r2SCAN meta-GGA predicts that Lu3SiC (Cmcm) has a volume of 19.8 Å³/atom.
rev-vdW-DF2 gives rhombohedral BiAlO3 (R3c) a volume of 11.2 Å³/atom.
r2SCAN meta-GGA predicts that La6Fe13Al (I4/mcm) has a volume of 19.9 Å³/atom.
r2SCAN meta-GGA predicts that TiW3 (Fm-3m) has a volume of 15.8 Å³/atom.
r2SCAN meta-GGA predicts that Sc2AgZn16 (R3m) has a volume of 15.1 Å³/atom.
r2SCAN meta-GGA gives LaNi3Zn2 (P6/mmm) a volume of 15.2 Å³/atom.
PBE0 predicts that CeZr15O32 (P1) has a volume of 11.9 Å³/atom.
rev-vdW-DF2 gives Ga8TiGe3Br32 (C2/m) a volume of 31.9 Å³/atom.
r2SCAN meta-GGA predicts that Ba24Nb15O60(AsO4) (R3m) (spin-restricted) has a volume of 17.3 Å³/atom.
rev-vdW-DF2 gives Sb2Se (P-3m1) a volume of 29.0 Å³/atom.
r2SCAN meta-GGA gives Sn2Sb2Te4S (P-3m1) a volume of 31.6 Å³/atom.
r2SCAN meta-GGA gives CsRuS2 (C2/c) a volume of 29.4 Å³/atom.
r2SCANh predicts that Mg8Cd8O15Te (P1) has a volume of 12.1 Å³/atom.
r2SCAN meta-GGA predicts that TaMo3 (Fm-3m) has a volume of 16.1 Å³/atom.
r2SCAN meta-GGA predicts that EuNb8O14 (Pbam) has a volume of 12.3 Å³/atom.
r2SCAN meta-GGA gives La4MgSi3O13 (P6_3) a volume of 13.2 Å³/atom.
r2SCAN+rVV10 predicts that orthorhombic silicon(IV) sulfide has a volume of 24.3 Å³/atom. Experiment gives SiS2 (Ibam) a volume of 24.96 Å³/atom (diffraction).
r2SCAN meta-GGA predicts that PuTa2Ru3 (P-3m1) has a volume of 17.6 Å³/atom.
HSE06 hybrid DFT gives CdAlSbS (R3m) a volume of 27.4 Å³/atom.
r2SCAN+rVV10 predicts that CsCuPdSe5 (P2_1/m) has a volume of 26.4 Å³/atom.
HSE06 hybrid DFT gives PbIn2O5 (Pnma) a volume of 13.4 Å³/atom.
HSE06 hybrid DFT gives Zn3Ni36MnO40 (P-1) a volume of 9.2 Å³/atom.
r2SCAN+U predicts that knebelite (MnFeSiO4) has a volume of 11.3 Å³/atom.
r2SCAN meta-GGA gives FeAu (P4/mmm) a volume of 15.1 Å³/atom.